Calculated properties

| Formula | Space group | Case | Theory | Result | experiment |
|---|---|---|---|---|---|
| trigonal Ba$_{2}$SF$_{2}$ | P$\bar{3}$m1 | - | DFT-r2SCAN | ρ 4.58 g/cc; energy above the convex hull of competing phases 16 meV per atom; crystal binding energy relative to isolated atoms 5.22 eV per atom | - |
| cubic Mg$_{3}$V$_{4}$Ru$_{8}$Ge | Pm$\bar{3}$m | - | PBEsol, with faces that a learned potential relaxed and DFT didn't | energy of formation of a 5 nm nanocrystal based on surface slabs optimised with an ML potential instead of DFT 0.064 eV per atom | - |
| TiHg2 | P63/mmc | - | DFT-r2SCAN | total magnetic moment per atom 0.00 μ_B/atom | - |
| L12 YPd$_{3}$ (111) surface | Pm$\bar{3}$m | - | the study of adsorption in HSE06+D4 (starting from r2SCAN's structures) | energy change on oxygen adsorption using the HSE06 hybrid functional with Grimme's D4 dispersion 0.60 eV | - |
| rhombohedral YSc$_{3}$Se$_{6}$ | R3 | neutral missing Se atom, Se-rich | r2SCAN+rVV10 | E$_{f}$ 4.46 eV | - |
| trigonal Zr$_{2}$In$_{2}$C (0001) surface | P$\bar{3}$m1 | - | DFT-r2SCAN | electron work function 4.11 eV | - |
| rhombohedral InGaSe$_{3}$ | R3m | - | DFT-HSE06 | calculated min. direct gap 1.24 eV | - |
| Pt5Cu3Zn | P-3m1 | - | DFT-r2SCAN | enthalpy of formation -0.25 eV per atom | - |
| Ba2Bi2O5 | P21/c | - | DFT-r2SCAN | total magnetic moment per atom 0.00 μ_B/atom | - |
| triclinic VO(AsO$_{4}$) (vanadyl arsenate) | P$\bar{1}$ | (001)-oriented surface | r2SCAN+rVV10 | specific surface energy 0.23 J/m^2 | - |
| Sr2PbSnTe4 | R-3m | - | r2SCAN+rVV10 | G 24 GPa; Young's modulus E 59 GPa | - |
| hexagonal cadmium(II) selenide | - | - | r2SCAN+rVV10 | ρ 5.59 g/cc; energy above the convex hull of competing phases -376 meV per atom; crystal binding energy relative to isolated atoms 2.74 eV per atom | density = 5.74 g/cm³ (300 K), cohesive energy = 484 kJ/mol, or 2.51 eV per atom (heats of formation) |
| cubic RhAgHgGe | F$\bar{4}$3m | - | r2SCAN+rVV10 | enthalpy of formation 0.13 eV per atom | - |
| CsAgZrS3 | P21/m | - | DFT-r2SCAN | G 19 GPa; Young's modulus E 49 GPa | - |
| orthorhombic KAs | Cmcm | - | HSE06+D3 | volume per atom 28.1 Å3/atom | KAs (P212121): volume = 31.13 Å³/atom (293 K, diffraction) |
| HfSn2O4 | P21/c | - | r2SCAN+rVV10 | ρ 7.73 g/cc; energy above the convex hull of competing phases 45 meV per atom; crystal binding energy relative to isolated atoms 6.02 eV per atom | - |
| tetragonal LiCu$_{5}$Nb$_{2}$S$_{8}$ | I$\bar{4}$m2 | - | DFT-HSE06 | calculated E$_{g}$ 2.62 eV | - |
| monoclinic SbAsTeSe$_{2}$ | P2$_{1}$/c | - | HSE06+D3 | volume per atom 26.3 Å3/atom | - |
| Ba2Cu3O6 | P42212 | - | DFT-r2SCAN | G 19 GPa; Young's modulus E 52 GPa | - |
| BiTi2Ta(PO4)6 | R3 | - | r2SCANh | calculated min. direct gap 3.02 eV; calculated SOC-corrected band gap 3.05 eV; ρ 3.78 g/cc; energy above the convex hull of competing phases 49 meV per atom | - |
| orthorhombic Ca$_{4}$Ti$_{3}$O$_{10}$ | Pmc2$_{1}$ | - | DFT-HSE06 | total magnetic moment per atom 0.00 μ_B/atom | - |
| orthorhombic GeSeS (011) surface | I2$_{1}$2$_{1}$2$_{1}$ | - | r2SCAN+rVV10 | specific surface energy 0.58 J/m^2 | - |
| La2Zn2SbAsO2 | R3m | - | DFT-HSE06 | volume per atom 20.8 Å3/atom | - |
| triclinic LiCa$_{5}$V$_{3}$O$_{9}$ | P1 | - | DFT-HSE06 | calculated E$_{g}$ 2.00 eV | - |